DFT results

| compound | symmetry | system | theory | remark | result | experiment |
|---|---|---|---|---|---|---|
| W3Mo2S6Se4 | Cm | - | rev-vdW-DF2 | - | calculated E_g 0.9 eV | - |
| PdSbF6 (001) surface | Fm-3m | 4.2 Å film | WC | - | work function Φ 7.0 eV | - |
| Hf4Zr3C2N5 | P1 | neutral Hf_{Zr} center (site 2 of 3), 42-atom cell | HSEsol | - | density of states within about 0.4 eV of the Fermi energy 0.232 states/eV per atom | - |
| YbCuSb | P6_3/mmc | neutral V_{Yb} center, 24-atom cell, from the pure elements | PBEsol | - | energy of formation 2.5 eV | - |
| LuInTeSe | Cm | - | HSE06 | doubtful: the cell and its end members may not have kept one structure | enthalpy of mixing ΔH_mix from the R3m end members LuInSe2 and LuInTe2 4.191 meV/atom | - |
| KAlS2 | C2/c | - | PBEsol | without LO-TO splitting | maximum zone-center phonon frequency (no LO-TO splitting) 516 cm⁻¹ | - |
| WAl5 | P6_322 | Ir_{Al} center (site 3 of 3), 1 in 30 | PBEsol | - | density of states within about 0.4 eV of the Fermi energy 0.289 states/eV per atom | - |
| Ba2Ag2Al2Ga3Sn | C2 | - | r2SCAN | - | average nearest-neighbor distance around Ga (CN = 4) 2.704 Å; average nearest-neighbor distance around Sn (CN = 4) 2.901 Å | - |
| Pb3SSe2 (010) surface | P2_1/m | 4.3 Å film | WC | doubtful: it includes the strain energy of another functional's geometry | specific surface energy 0.3 J/m2 | - |
| Ta2Nb5 (0001) surface | R-3m | 13.3 Å film | HSE12s | doubtful: it includes the strain energy of another functional's geometry | specific surface energy 2.9 J/m2 | - |
| Nb7Rh | R-3m | neutral V_{Rh} center, 32-atom cell, Nb-rich | HSE06 | doubtful: it includes the strain energy of another functional's geometry | energy of formation 3.0 eV | - |
| AgAl | Fd-3m | - | PBEsol | - | density of states within about 0.2 eV of the Fermi energy 0.297 states/eV per atom | - |
| GaAl7N7As | Pm | In_{Al} center (site 1 of 7), 1 in 14 | BEEF-vdW | - | ΔE_sub 2.8 eV | - |
| Zr2TaTiO8 | C222 | - | r2SCAN | - | maximum spin magnetic moment on a single atom 0.821 μB | - |
| AuIn (001) surface | Cmcm | 12.8 Å film | OFR2 | - | work function Φ 4.3 eV | - |
| NbMnAs (10-10) surface | P-62m | 16.7 Å film | HSE06 | not the ground state | density of states within about 0.2 eV of the Fermi energy 0.391 states/eV per atom; spin polarisation near the Fermi level -2.87 %; maximum spin magnetic moment on a single atom 3.970 μB | - |
| In2Ga4Te5Se | - | I_{Te} center (site 3 of 5) in a sheet, 1 in 15 | HSE06 | doubtful | work function Φ 3.7 eV | - |
| TiTa2Se4 (110) surface | C2/m | 13.1 Å film | BEEF-vdW | - | net magnetic moment μ 0.2 μB per atom | - |
| SrCu | Pnma | - | PBEsol | - | density of states within about 0.4 eV of the Fermi energy 0.551 states/eV per atom | - |
| Ta2C | P-31m | (10-10) surface, 10.9 Å film | r2SCAN | - | work function Φ 3.7 eV | - |
| CaMgAgGaSe4 | I-4 | - | PET-OMat-S (machine-learned potential) | - | polycrystalline transverse sound velocity 1.615 km s⁻¹; θ_D from the mean sound velocity 178.1 K | - |
| Sc3Pt2Au | P4/mmm | neutral V_{Pt} center, 24-atom cell, from the pure elements | OFR2 | doubtful: it includes the strain energy of another functional's geometry | energy of formation 2.6 eV | - |
| Mo2SeTe3 | P2/m | two-dimensional structure, 2 layers | HSE12 | - | calculated direct gap E_g,dir 1.629 eV | - |
| Cs2SnCl3Br | I4mm | - | PBEsol | - | calculated width of the largest electronic gap close to E_F 1.310 eV; calculated electronic gap between occupied and empty levels 1.310 eV | - |
| chalcopyrite AgAlSe2 | I-42d | - | DD-RSH-CAM | - | calculated width of the largest electronic gap close to E_F 2.824 eV; calculated electronic gap between occupied and empty levels 2.824 eV | band gap 2.55 eV |
| CuIrGeS4 | Imma | Si_{Ge} center, 1 in 4 | PBEsol | - | ΔE_sub -0.9 eV | - |
| Ni5AsTeSe | Cmcm | - | SevenNet-l3i5 (machine-learned potential) | doubtful: it includes the strain energy of another functional's geometry | formation energy from the elements -0.2 eV/atom | - |
| In2GaP2Sb | I-4m2 | (100) surface, 4.2 Å film | SCAN+rVV10 | - | electron affinity χ 4.0 eV | - |
| SeS2 (selenium disulfide) | P1 | Bi_{Se} center (site 1 of 2), 1 in 12 | r2SCAN+D3(BJ) | - | total spin magnetic moment of the cell 0.999 μB; maximum spin magnetic moment on a single atom 0.345 μB | - |
| Cd2SSe | Pmmn | (100) surface, 9.7 Å film | r2SCAN | - | mean distance to the closest neighbouring atom 2.648 Å; film thickness measured between the outermost atomic centers 8.036 Å; separation of the closest pair of atoms 2.575 Å | - |
| CaMnCl6 | C2 | neutral V_{Cl} center (site 2 of 3), 32-atom cell | r2SCAN+rVV10 | - | total spin magnetic moment of the cell 13 μB; maximum spin magnetic moment on a single atom 3.662 μB | - |
| CrGeO4 | I41md | neutral Ge vacancy, 36-atom cell, from the pure elements | HSE06 | doubtful: it includes the strain energy of another functional's geometry | energy of formation 10.4 eV | - |